Simulation summary

[DFT (r2SCAN)] CdScSbS (R3m, No. 160), same cell size and shape as CdInSbS: calculated band gap E_g = 0.75 eV
[hybrid DFT (HSE06)] Rb2Li2ZrSe4 (C222, No. 21): calculated band gap E_g = 3.35 eV
[PBEsol+DMFT] Sr2CoB2O6 (C2/m, No. 12), biaxially strained by -1.5% in the (001) plane: calculated band gap E_g = 4.69 eV; vs experiment: unstrained Sr2CoB2O6 (C2/m): band gap = 3.5 eV (powder, UV-vis diffuse reflectance)
[GW (G0W0 from HSE06)] C20H10N2 (P-1, No. 2), at p = 6 GPa: calculated band gap E_g = 1.88 eV
[HISS] Mn4Si7 (P-4c2), +1.6% uniaxial strain along [001], other dimensions held: calculated band gap E_g = 1.42 eV; vs experiment: unstrained Mn4Si7 (P-4c2): band gap = 0.6 eV (from intrinsic conduction above 500 C, compositions MnSi1.73 to MnSi1.75)
[hybrid DFT (HSE06)] FeNi7B4 (Cmm2, No. 35), shear strain of +1.5% between the [001] and [010] directions: calculated band gap E_g = 0.00 eV
[DFT (r2SCAN)] CaTiCl6 (R-3, No. 148): calculated band gap E_g = 2.44 eV
[HSE06+D3(BJ)] ordered Hf0.75Ti0.25Se2 (R-3m, No. 166): calculated band gap E_g = 0.70 eV
[DFT (PBEsol)] MgPbSSe (P-6m2), +1.6% biaxial strain in the (0001) plane, other dimensions held: calculated band gap E_g = 0.78 eV
[DFT (PBEsol)] Co2Al3 (P-3m1, No. 164), (11-20) plane strained biaxially by +2%, remaining dimensions unchanged: calculated band gap E_g = 0.00 eV
[hybrid DFT (HSE06)] Zn3HgS2Se2 (R3m, No. 160): calculated band gap E_g = 1.73 eV
[hybrid DFT (HSE06)] CuScF4 (P-43m, No. 215), at p = 4 GPa: calculated band gap E_g = 3.12 eV
[TASK] RuPd3Ge4 (Pm, No. 6): calculated band gap E_g = 0.00 eV
[vdW-DF2] Y2Ni2CGe2 (C2/m, No. 12), at p = 16 GPa: calculated band gap E_g = 0.00 eV
[hybrid DFT (HSE06)] C40 titanium disilicide (P6222, No. 180), at p = 3 GPa: calculated band gap E_g = 0.00 eV; vs experiment: TiSi2 (ε) at ambient pressure: band gap = 0 eV (metallic, no gap)
[DD-r²SCANH] ZnS (P42/mnm): calculated band gap E_g = 3.95 eV; vs experiment: ZnS (sphalerite, F-43m): band gap = 3.8 eV (p-type)
[HSEsol] CaZrN2 (I41/amd, No. 141): calculated band gap E_g = 0.83 eV
[HSE06+D3] sulfur (C2/c, No. 15), at p = 6 GPa: calculated band gap E_g = 2.75 eV; vs experiment: S (Fddd) at ambient pressure: band gap = 2.65 eV (direct)
[HSE06+D3(BJ)] ordered HfS0.5Se1.5 (Fmm2, No. 42): calculated band gap E_g = 0.00 eV; vs experiment: HfS0.5Se1.5 (alloy, P-3m1): band gap = 1.35 eV (300 K, optical absorption edge)
[DFT (PBEsol)] Sr2MgTe3 (P-3m1, No. 164), 17% unlike-species pairs, P3m1 ordering: calculated band gap E_g = 1.20 eV
[rVV10] SnSTe (P2/m, No. 10): calculated band gap E_g = 0.00 eV
[rVV10] C16H4F6P2Se2 (P-1, No. 2), at p = 1.5 GPa: calculated band gap E_g = 1.11 eV
[hybrid DFT (HSE06)] ZnInPSe (R3m, No. 160): calculated band gap E_g = 1.72 eV
[hybrid DFT (HSE06)] MnAuNiAl (Pmmm, No. 47) (remark: not the ground state; doubtful: it relaxed to a cell whose proportions differ from the given one's by over 8%): calculated band gap E_g = 0.00 eV
[OFR2] Nb2VPt (P42/mmc, No. 131), ferromagnetic: calculated band gap E_g = 0.00 eV
[BEEF-vdW] TiCo (Pm-3m, No. 221), -3.6% axial strain along [111] at fixed cross-section: calculated band gap E_g = 0.00 eV; vs experiment: unstrained TiCo (Pm-3m): band gap = 0 eV (a metal, no gap)
[AK13] K5AgO2Se (P4/mmm, No. 123): calculated band gap E_g = 3.70 eV
[hybrid DFT (HSE06)] ordered SnSe0.25S0.75 (Pm, No. 6), biaxially strained by -3.6% in the (010) plane: calculated band gap E_g = 0.82 eV; vs experiment: SnSe0.25S0.75 (alloy, orthorhombic, Pnma): smallest direct gap = 1.2 eV (film, UV-Vis transmission)
[hybrid DFT (HSE06)] LaGeNbO6 (P-31c): calculated band gap E_g = 4.77 eV
[hybrid DFT (HSE06)] In3Ga2N5 (I-4m2): calculated band gap E_g = 1.11 eV
[hybrid DFT (HSE06)] Ag2CeN2 (P-3m1, No. 164), biaxially strained by +1.2% in the (0001) plane (remark: doubtful): calculated band gap E_g = 0.66 eV
[HSE12s] Cr4InTe8 (F-43m, No. 216), uudd state: calculated band gap E_g = 0.00 eV